DFT results

With r2SCAN+rVV10, we obtain for orthorhombic niobium tungsten molybdenum sulfide (NbW2MoS8) (space group Pmm2, #25) an imaginary part of the interband dielectric function at 0.5 eV of 7.1, an imaginary part of the interband dielectric function at 0.75 eV of 5.9, an imaginary part of the interband dielectric function at 1 eV of 1.6, an imaginary part of the interband dielectric function at 1.25 eV of 0.64, an imaginary part of the interband dielectric function at 1.5 eV of 0.35 and an imaginary part of the interband dielectric function at 2 eV of 3.1.

With r2SCAN, we obtain for the 119Sn Mössbauer spectrum of trigonal Pt-Au-Sn compound PtAuSn2 (space group P-3m1, #164) a Sn isomer shift relative to CaSnO3 or SnO2 of 1.96 mm/s, a Sn quadrupole splitting of -0.32 mm/s, a zz component of the Sn electric-field-gradient tensor in its principal axis system of 3.80 ×10²¹ V/m² and a Sn-site field-gradient asymmetry parameter of 0.00.

Calculations on monoclinic La4PtN2Te2 (space group C2/m, #12) with r2SCAN+rVV10 yield a first-order pressure coefficient of the electronic gap of 0.6 meV/GPa, a computed bandgap volume deformation potential αV of -0.03 eV, a computed aV (lowest direct gap) of -0.04 eV and a bulk modulus of elasticity of 59.0 GPa.

With r2SCAN, we obtain for rhombohedral scandium sulfide (Sc2S3) (space group R-3, #148) a zz component of the S electric-field-gradient tensor in its principal axis system of -1.81 ×10²¹ V/m², a S-site field-gradient asymmetry parameter of 0.80, a S quadrupolar coupling constant CQ (absolute value) of 3.04 MHz and a position of the highest-frequency peak in the sulfur NQR spectrum of 1.68 MHz.

With r2SCAN, we obtain for tetragonal Mg-Ag-Zn compound Mg4AgZn (space group I422, #97) a L* of 93, a CIE 1976 a* coordinate of 2, a b* value of 1 and a CIELAB chroma C* of 2.

With r2SCAN, we obtain for rhombohedral La-Y-Mg compound LaYMg17 (space group R3m, #160) a distance between nearest magnesium atoms of 2.94 Å, a shortest Y–Mg bond length of 3.49 Å and a shortest La–Mg bond length of 3.57 Å.

With r2SCAN+rVV10, we obtain for monoclinic barium aluminum phosphide (Ba3AlP3) (space group P2_1/c, #14) a mean atomic volume of 30 Å^3/atom. Experimentally, Ba3AlP3 (Cmce) has a volume of 30.23 Å³/atom (200 K, diffraction).

With r2SCAN+U, we obtain for rhombohedral potassium lithium cerium chloride (KLi2CeCl6) (space group R3, #146) an energy above the convex hull of 53 meV atom⁻¹ and a theoretical density of 2.67 g/cm³.

With r2SCAN, we obtain for tetragonal scandium titanium aluminum carbide (ScTi2AlC) (space group P4/mmm, #123) an imaginary part of the interband dielectric function at 3 eV of 17 and an imaginary part of the interband dielectric function at 5 eV of 8.9.

With r2SCAN+rVV10, we obtain for orthorhombic strontium yttrium gallium telluride (Sr2YGaTe5) (space group Cmc2_1, #36) a b-axis hole effective mass of 0.44 mₑ, a hole effective mass along a of 1.3 mₑ and a mh* along c of 1.7 mₑ.

With r2SCAN, we obtain for Sc6BiP2S3 (space group C2/m) a DOS at EF with SOC of 0.39 per eV per atom.

With r2SCAN+U, we obtain for cubic Ni3B7O13I (space group F-43c, #219) a total magnetic moment per atom of 0.0 μB per atom.

Calculations on orthorhombic Mo-Cr-Ga compound Mo2CrGa (space group Ama2, #40) with r2SCAN yield a plasma energy ħω_p of 3.51 eV, a root-mean-square Fermi velocity of 3.43 ×10⁵ m/s, a ρ·λ of 14.7 ×10⁻¹⁶ Ω m², a lowest plasma frequency ωp of 3.31 eV, a Drude plasma energy (maximum over directions) of 3.64 eV and an electrical resistivity times electron mean free path (ρ·λ) for transport along the best axis of 14.0 ×10⁻¹⁶ Ω m².

With r2SCAN, we obtain for Y4PdIn3 (space group P4/mmm) a shortest Y–Pd bond length of 3.03 Å and a shortest Y–In bond length of 3.27 Å.

With HSE06, we obtain for tetragonal cesium palladium hydride (Cs3PdH5) (space group P4/mbm, #127) a computed band gap Eg of 3.2 eV.

Calculations on tetragonal Ni-Rh-Cu compound Ni2RhCu (space group I4/mmm, #139) with r2SCAN yield a small-sphere absorption in water over the 400–700 nm range of 13 μm²/μm³ and a small-sphere absorption in water over the 700–1350 nm range of 2.8 μm²/μm³.